First-principles data

Crystal & Symmetry & Case & Method & Remark & Result & lab value \\
\hline
hexagonal ordered Ir2Ge0.5Si0.5 & P-6m2, no. 187 & - & AM05 & - & DOS within ~0.2 eV of E_F 0.516 states/eV per atom & - \\
ZrPtSi & Pnma & +2.25% shear strain between [100] and [001] & GGA-PBE & - & E(ε) − E(0) 2.690 meV/atom; shear stress τ 2.330 GPa & - \\
orthorhombic CsYCdSe3 & Cmcm, no. 63 & +1% biaxial strain in the (010) plane & AM05 & - & E(ε) − E(0) 1.247 meV/atom; average in-plane stress (tensile positive) 0.695 GPa & - \\
ZrSn4S8Se2 & P3m1 & - & PET-OMat-S+D3(BJ) (machine-learned potential) & - & mean atomic volume 23 Å^3/atom & - \\
cubic Cs2PtH6 & Fm-3m, no. 225 & - & HSE06@PBE & - & computed smallest valence-to-conduction band gap at the same k-point 4.833 eV & - \\
rhombohedral AgBiPI & R3m, no. 160 & - & DFT-LDA & without LO-TO splitting & highest optical phonon frequency at Γ 253 cm^-1 & - \\
paraelectric CsH2PO4 & - & -1.5% uniaxial strain along [001] & r2SCAN meta-GGA & - & mean atomic volume 14 Å^3/atom & unstrained CsH2PO4 (P21/m): volume 14.67 Å³/atom (diffraction) \\
Sn2PtS4Se2 & - & two-dimensional crystal, +0.8% biaxial strain in its plane & GGA-PBEsol & - & VBM depth below vacuum 6.2 eV & - \\